Task: estimate the PBE+D3(BJ) result for PbSiBr₆ (C2, no. 5).
Answer: cell volume per atom 32.7 Å3/atom

Q: What does PET-OMat-S (machine-learned potential) give for SnSb₂Se₂Te₂ (R3̄m, no. 166) ((0001) plane strained biaxially by +1.6%)?
A: The cell volume per atom is 29.3 Å3/atom.

Task: estimate the MACE-MPA-0 (machine-learned potential) result for La₂ScAlO₆ (P4/mmm, no. 123).
Answer: cell volume per atom 12.3 Å3/atom

Task: estimate the DFT-PBEsol result for B2 SiRu.
Answer: cell volume per atom 12.4 Å3/atom

Q: What does DFT-PBE give for Ge₆S₃Se₂Te (P4/mmm, no. 123)?
A: The cell volume per atom is 22.3 Å3/atom.

Experiment gives LuBa2Cu3O6 (P4/mmm) a volume of 14.55 Å³/atom (diffraction).
Q: What does DFT-PBEsol give for LuBa₂Cu₃O₆ (P4/mmm, no. 123)?
A: The cell volume per atom is 14.2 Å3/atom.

Q: What does PET-MAD-S 1.6 (machine-learned potential) give for MgZnSi₂N₄ (Pc, no. 7) (P = 20 GPa)?
A: The cell volume per atom is 9.6 Å3/atom.

When unstrained GaAs (F-43m) is measured, the volume is 22.59 Å³/atom (diffraction).
Q: What does SevenNet-0 (machine-learned potential) give for zinc-blende GaAs (F-43m) (+3% biaxial strain in the (001) plane)?
A: The cell volume per atom is 24.5 Å3/atom.

Task: estimate the DFT-PBE result for AuLi₄ (R3̄m, no. 166).
Answer: cell volume per atom 18.3 Å3/atom

Q: What does DFT (LDA) give for CdHg₄Te₅ (Imm2, no. 44)?
A: The cell volume per atom is 33.6 Å3/atom.

Q: What does PET-OMat-S+D3(BJ) (machine-learned potential) give for CsAuBr₂Cl (Cm, no. 8) ((100) plane strained biaxially by -2%)?
A: The cell volume per atom is 32.2 Å3/atom.

Task: estimate the rev-vdW-DF2 result for NbMoPt₆ (P6̄m2, no. 187) (+2% uniaxial strain parallel to [0001]).
Answer: cell volume per atom 15.7 Å3/atom

Task: estimate the PBE+U result for Eu3Co4Si4 (Immm).
Answer: cell volume per atom 17.9 Å3/atom

Task: estimate the DFT-PBEsol result for Ta₃Nb₅N₈ (P3m1, no. 156) ((0001) plane strained biaxially by -0.8%).
Answer: cell volume per atom 10.5 Å3/atom

Q: What does DFT-PBEsol give for K₃Ca₂SbO₆ (Fddd, no. 70)?
A: The cell volume per atom is 14.8 Å3/atom.

Task: estimate the PET-OMAD-S (machine-learned potential) result for beta-pyrochlore CsW₂O₆.
Answer: cell volume per atom 15.4 Å3/atom